{"compound": "sodium zinc phosphide (NaZnP)", "space_group": "#62", "method": "HSE06+D3", "computed electronic band gap [eV]": 2.0}
{"compound": "lithium silver boride (LiAgB₂)", "space_group": "#156", "method": "r²SCAN", "computed electronic band gap [eV]": 0.0}
{"compound": "CsTaB₆O₁₂", "space_group": "#167", "method": "r²SCAN+rVV10", "computed electronic band gap [eV]": 5.2}
{"compound": "silver scandium sulfide (AgScS₂)", "space_group": "#5", "method": "G0W0 with spin-orbit coupling", "computed electronic band gap [eV]": 2.1}
{"compound": "Lu-Y-Ni-Cu compound Lu₅YNiCu₃", "space_group": "#99", "method": "PBEsol", "computed electronic band gap [eV]": 0.0}
{"compound": "olivine-type LiMgAsO₄", "method": "r²SCAN+rVV10", "computed electronic band gap [eV]": 4.5}
{"compound": "Ba₂CaNbO₅(OH)", "space_group": "#8", "method": "DD-r²SCANH with spin-orbit coupling", "computed electronic band gap [eV]": 6.2}
{"compound": "cesium gallium oxide (CsGaO₂)", "space_group": "#227", "method": "r²SCAN", "computed electronic band gap [eV]": 3.8}
{"compound": "DyNbN2", "space_group": "P63/mmc", "method": "r²SCAN", "remark": "4f levels left out", "computed electronic band gap [eV]": 0.0}
{"compound": "hafnium carbodiimide", "space_group": "#12", "method": "HSE06", "computed electronic band gap [eV]": 3.4}
{"compound": "K-Pd-Bi compound KPd₃Bi₄", "space_group": "#164", "method": "PBEsol", "computed electronic band gap [eV]": 0.0}
{"compound": "LiBCl₄", "space_group": "#82", "method": "r²SCAN", "computed electronic band gap [eV]": 6.7}
{"compound": "indium monosulfide", "space_group": "#91", "method": "HSE06", "computed electronic band gap [eV]": 1.3, "experiment": "InS (Pnnm): band gap = 1.9 eV (single crystal, 300 K, optical measurements)"}
{"compound": "indium borate", "space_group": "#58", "method": "G0W0 with spin-orbit coupling", "computed electronic band gap [eV]": 5.5, "experiment": "InBO3 (calcite type, R-3c): band gap = 5.3 eV (powder)"}
{"compound": "barium hexafluoropalladate", "space_group": "#166", "method": "HSE06", "computed electronic band gap [eV]": 4.3}
{"compound": "CsRbSnClF₃", "space_group": "#62", "method": "HSE06", "computed electronic band gap [eV]": 3.1}
{"compound": "sodium tin bromide", "space_group": "#8", "method": "HSE06", "computed electronic band gap [eV]": 3.1}
{"compound": "Ba3Zr2S7", "space_group": "I4/mmm", "method": "HSE06", "computed electronic band gap [eV]": 1.2, "experiment": "Ba3Zr2S7 (P42/mnm): band gap = 1.28 eV (single crystal, 295 K, photoluminescence peak)"}
{"compound": "Tl-1212 TlSr₂CaCu₂O₇", "method": "r²SCAN+rVV10", "computed electronic band gap [eV]": 0.0}
{"compound": "Sr2SnSe4", "space_group": "Fd-3m", "method": "HSE06", "computed electronic band gap [eV]": 0.7}
{"compound": "LuGeF₇", "space_group": "#14", "method": "HSE06", "computed electronic band gap [eV]": 8.4}
{"compound": "potassium bismuth niobium oxide (KBiNb₂O₇)", "space_group": "#1", "method": "HSE06", "computed electronic band gap [eV]": 4.0}
{"compound": "scandium gold germanide (ScAuGe)", "space_group": "#186", "method": "PBEsol", "computed electronic band gap [eV]": 0.0}
{"compound": "PSCl", "space_group": "#40", "method": "HSE06", "computed electronic band gap [eV]": 3.2}
{"compound": "magnesium tantalum nitride (Mg₂TaN₃)", "space_group": "#44", "method": "r²SCAN", "computed electronic band gap [eV]": 1.6}
{"compound": "LuZnPO", "space_group": "#166", "method": "HSE06", "computed electronic band gap [eV]": 1.8}
{"compound": "Ga₉As₇S₂Cl₂", "space_group": "#44", "method": "HSE06", "computed electronic band gap [eV]": 1.5}
{"compound": "Zn2VN3", "space_group": "Cmc21", "method": "HSE06", "computed electronic band gap [eV]": 2.4, "experiment": "Zn2VN3 (alloy, P63mc): band gap = 2.15 eV (film, optical transmittance edge)"}
{"compound": "PbInSbSe3", "space_group": "P3m1", "method": "r²SCAN+rVV10", "computed electronic band gap [eV]": 0.0}
{"compound": "AgAl2AsSe2", "space_group": "I-4m2", "method": "r²SCAN+rVV10", "computed electronic band gap [eV]": 1.4}
{"compound": "Cs2BaF4", "space_group": "Cmmm", "method": "HSE06", "computed electronic band gap [eV]": 7.2}
{"compound": "Cu2ZnGeO4", "space_group": "C222", "method": "HSE06", "computed electronic band gap [eV]": 2.0}